Calculated properties

lithium zirconate (Li<sub>2</sub>ZrO<sub>3</sub>) in Cmmm, orthorhombic, (010) face, slab thickness = 9.5 Å by HSE12s -> electron affinity χ 1.66 eV
Ca2TiNi3As4 in C222, Si substituting for As (site 3 of 3), 1 in 12 by r²SCAN (remark: doubtful: the average over energy may be far from the value at the Fermi level itself, and can even change the other way) -> DOS within ~0.4 eV of E<sub>F</sub> 0.448 states/eV per atom
Mg<sub>3</sub>PdGa<sub>2</sub>Al<sub>3</sub> in P31m, trigonal by HSE -> DOS within ~0.4 eV of E<sub>F</sub> 0.290 states/eV per atom
Na3BiO4 in P2/c by r²SCAN -> lattice parameter along the a axis 5.828 Å, unit-cell parameter b 6.668 Å, cell length c 5.653 Å, density 5.494 g cm⁻³, avg. NN distance r<sub>NN</sub> 2.189 Å, β angle of the conventional unit cell 109.8 ° [lab value: a = 5.871, b = 6.696 Å (diffraction, on the paper's own axes)]